First-principles data

Rh2O3(II)-type Al2O3 by DD-r2SCANH → theoretical band gap E_g 9.45 eV [experimental value: Al2O3 (sapphire, R-3c): band gap 9.0 eV]
Sr2PbO4-type Cd2SnO4, uniaxially strained by +2.25% along [001] by HSE06 → theoretical band gap E_g 2.02 eV
ordered NbS0.75Se1.25 (P3m1), uniaxially strained by +2.4% along [1-100] by HSE06+D3(BJ) → theoretical band gap E_g 0.00 eV
Cu3N (Pm-3m), +0.8% biaxial strain in the (110) plane by HSE06 → theoretical band gap E_g 0.95 eV [experimental value: unstrained Cu3N (Pm-3m): band gap 1.75 eV]
Nb4Cr (R-3m) by r2SCAN+rVV10 → theoretical band gap E_g 0.00 eV
Li2InAlSe3S (Cm) by PBEsol+D3(BJ) → theoretical band gap E_g 1.47 eV
AgPt2Si (C2/m) by PBEsol → theoretical band gap E_g 0.00 eV
KNa2BiBr6 (R3), +1.6% (0001) biaxial strain, out-of-plane dimension fixed by PBEsol → theoretical band gap E_g 3.56 eV
ordered Zn0.5Hg0.5TiO3 (R3) by HSE06 → theoretical band gap E_g 3.95 eV
NbMnAl2 (Imm2) by HSE06 → theoretical band gap E_g 0.51 eV
ordered Mg0.5Hg0.5SnP2 (I-4) by LMBJ → theoretical band gap E_g 1.26 eV
SrTiF6 (R-3m), (0001)-plane biaxial strain: -1.5% by HSE06 → theoretical band gap E_g 6.54 eV
Zn3Y6Al2In (Immm) by HSE06 → theoretical band gap E_g 0.00 eV
Ga3As2Sb (Cmc21) by HSE06 → theoretical band gap E_g 0.85 eV
SrAl4S7 (C2/c) by GLLB-SC → theoretical band gap E_g 5.16 eV
PbO (Pnma), external pressure of 3 GPa by HSE06 → theoretical band gap E_g 2.38 eV [experimental value: PbO (phase not stated) at ambient pressure: band gap 2.76 eV]
BaBi2O6 (P-31m) by RS-DDH → theoretical band gap E_g 3.34 eV [experimental value: band gap 2.6 eV (powder, 295 K, diffuse reflectance)]
Na4RaP2 (R-3m) by LDA → theoretical band gap E_g 0.59 eV
NbCo4Al (F-43m), uniaxially strained by -1.5% along [001] by LAK → theoretical band gap E_g 0.00 eV
Pt7Ni2 (P-31m), at 5 GPa by r2SCAN+rVV10 → theoretical band gap E_g 0.00 eV
Ti2PtAl5 (Cmmm) by PBEsol → theoretical band gap E_g 0.00 eV
chalcopyrite ZnSiAs2 by DD-RSH-CAM → theoretical band gap E_g 1.78 eV [experimental value: band gap 1.74 eV (experimental pseudodirect gap quoted from Landolt-Börnstein)]
M-type LuTaO4 (C2/c) by vdW-DF → theoretical band gap E_g 4.13 eV
CuCNS (P63mc), +0.5% biaxial strain in the (10-10) plane by LDA → theoretical band gap E_g 1.92 eV [experimental value: unstrained CuCNS (P63mc): band gap 3.6 eV]